crystal & symmetry & case & functional & remark & result & experiment \\
\hline
SrPdBi2O6 & R3 & - & vdW-DF3-opt2 & - & calculated widest DOS gap near the Fermi level E_F 0.958 eV; calculated highest occupied to lowest unoccupied eigenvalue gap 0.958 eV & - \\
ordered Sr0.25Ca0.75O & Pm-3m & - & DD-RSH-CAM & - & calculated widest DOS gap near the Fermi level E_F 6.853 eV; calculated highest occupied to lowest unoccupied eigenvalue gap 6.853 eV & - \\
Ba2LaRuO6 & P-1 & scandium at the barium position (ScBa), 1 in 6 & HSE06 & not the ground state; doubtful & calculated widest DOS gap near the Fermi level E_F 0.795 eV & - \\
thortveitite (Sc2Si2O7) & C2/m & Ir substituting for Sc, 1 in 6 & HSE06 & - & calculated widest DOS gap near the Fermi level E_F 4.265 eV; calculated highest occupied to lowest unoccupied eigenvalue gap 4.265 eV & - \\
MgAl4O7 & C2/c & Si substituting for Al (site 2 of 2), 1 in 16 & PBEsol & - & calculated widest DOS gap near the Fermi level E_F 4.047 eV; calculated highest occupied to lowest unoccupied eigenvalue gap 0.000 eV & - \\
CsFeS2O8 & P-3 & nitrogen at the oxygen position (NO) (2-fold site), 12.5% N & HSE06 & not the ground state & calculated widest DOS gap near the Fermi level E_F 2.402 eV; calculated highest occupied to lowest unoccupied eigenvalue gap 2.255 eV; net μ_spin per cell 4 Bohr magnetons; highest spin magnetic moment among all atomic sites 4.075 Bohr magnetons & - \\
Cu3AsS4 & Pmn21 & Mg substituting for As, 25% Mg & HSE06 & - & calculated widest DOS gap near the Fermi level E_F 0.895 eV; calculated highest occupied to lowest unoccupied eigenvalue gap 0.000 eV & undoped Cu3AsS4 (Pmn21): band gap = 1.24 eV \\
K2LiAlP2 & Ibam & sodium at the lithium position (NaLi), 1 in 4 & HSE06 & - & calculated widest DOS gap near the Fermi level E_F 2.616 eV; calculated highest occupied to lowest unoccupied eigenvalue gap 2.616 eV & - \\
RaThN2 & P63/mmc & neutral Th-on-Ra antisite, 32-atom cell & PBEsol & - & calculated widest DOS gap near the Fermi level E_F 0.546 eV; calculated highest occupied to lowest unoccupied eigenvalue gap 0.000 eV & - \\
CsVCl6 & F-43m & Mo substituting for V, 1 in 4 & PBEsol & - & calculated widest DOS gap near the Fermi level E_F 0.825 eV; calculated highest occupied to lowest unoccupied eigenvalue gap 0.000 eV & - \\
ScGaAl6N8 & Pm & neutral nitrogen-site vacancy (VN) (site 2 of 8), 32-atom cell & revPBE0 & doubtful: the run may have ended in a false, metastable or unconverged electronic or spin state & calculated widest DOS gap near the Fermi level E_F 1.593 eV; calculated highest occupied to lowest unoccupied eigenvalue gap 0.000 eV; net μ_spin per cell 0.500 Bohr magnetons; highest spin magnetic moment among all atomic sites 0.116 Bohr magnetons & - \\
ordered Mg0.5Hg0.5Se & I-42d & neutral antisite mercury on the magnesium sublattice (HgMg), 32-atom cell & MS0 & - & calculated widest DOS gap near the Fermi level E_F 0.877 eV; calculated highest occupied to lowest unoccupied eigenvalue gap 0.877 eV & - \\
BeCdSe2 & P-4m2 & neutral Se vacancy, 32-atom cell & r²SCAN+rVV10 & - & calculated widest DOS gap near the Fermi level E_F 2.188 eV; calculated highest occupied to lowest unoccupied eigenvalue gap 2.188 eV & - \\
NaH2I & P21/m & - & optB88-vdW & - & calculated widest DOS gap near the Fermi level E_F 4.614 eV; calculated highest occupied to lowest unoccupied eigenvalue gap 4.614 eV & - \\
LiCaGaN2 & P21/c & cobalt at the lithium position (CoLi), 12.5% Co & HSE12 & - & calculated widest DOS gap near the Fermi level E_F 2.252 eV; calculated highest occupied to lowest unoccupied eigenvalue gap 2.252 eV; net μ_spin per cell 2 Bohr magnetons; highest spin magnetic moment among all atomic sites 1.919 Bohr magnetons & - \\
MgTa2N4 & Cmcm & sulfur at the nitrogen position (SN) (next to 2 Mg and 2 Ta), 1 in 24 & HSE06 & - & calculated widest DOS gap near the Fermi level E_F 1.044 eV; calculated highest occupied to lowest unoccupied eigenvalue gap 0.000 eV & - \\